Computed values

1. Ni2Pt2CoMn3 in C2/m, #12: PBEsol average distance between Co and its 12 nearest neighbours 2.609 Å, average distance between Mn and its 12 nearest neighbours 2.609 Å
2. AlB2-type TiB2 in P6/mmm, #191, neutral N interstitial, 24-atom cell: PBE electronic density of states near the Fermi level (within about 0.4 eV) 0.205 states/eV per atom
3. VNbB4 in Immm, #71: AM05 (remark: doubtful: it includes the strain energy of another functional's geometry) mixing energy relative to NbB2 and VB2 in the P6/mmm structure 34.08 meV per atom
4. ZnCd2S2Se in Imm2, #44: PBEsol average volume per atom 23.7 Å³/atom
5. GaInSb2 in P3m1, #156, (11-20) face, 9.1 Å film: HSE06+D3(BJ) IP 5.12 eV
6. anti-CdI2-type Ag2F, (11-20) face, 5.9 Å film: PBEsol WF 4.77 eV
7. AlGa3N4 in P-43m, #215, Ga-site Sn, 8.33% Sn: HSE06 calculated largest gap near E_F 3.053 eV, calculated energy separation between the highest filled and lowest empty states 0.000 eV; vs experimental value: AlGa3N4 (alloy, P63mc): band gap 3.95 eV (film, 106 nm, 300 K, spectroscopic ellipsometry)
8. Ti2PbCaO6 in Pmm2, #25: PBEsol static dielectric constant 28.5; vs experimental value: Ca0.50Pb0.50TiO3 (alloy): static permittivity 525 (298 K, approximate, ~80 nm thick polycrystalline film)
9. hexagonal Na3Sb in P63/mmc, (10-10) surface, 9.2 Å film: RPBE WF 3.06 eV
10. Y3LaP4 in I4/mmm, #139: PBE electronic density of states near the Fermi level (within about 0.4 eV) 0.123 states/eV per atom
11. B20 MnSi, (001) face, 6.7 Å film: WC net magnetic moment μ 0.84 μ_B/atom
12. Ge2SSe3 in P3m1, #156, Se-site Sb (site 1 of 3), 1 in 12: r2SCAN (remark: doubtful: it includes the strain energy of another functional's geometry) substitutional energy 0.68 eV
13. GaTa2Sc2As in F222, #22, (110) face, 4.5 Å film: PET-OMAD-S (machine-learned potential) surface energy per unit area 1.66 J m-2
14. WCrO6 in P4cc: PBEsol (remark: doubtful: the gap is so narrow that the bands may be crossed or inverted) calculated VBM–CBM gap 0.02 eV
15. HfZrSe6 in Pm, sheet, 2 layers: PBE+D3(BJ) (remark: doubtful) electronic density of states near the Fermi level (within about 0.2 eV) 0.127 states/eV per atom
16. Ga2SeS in P3m1, #156: PBE+D3(BJ) cell parameter a 3.682 Å, c 15.59 Å, density ρ 4.547 g cm⁻³, average nearest-neighbor distance 2.408 Å, average layer spacing d_avg 7.792 Å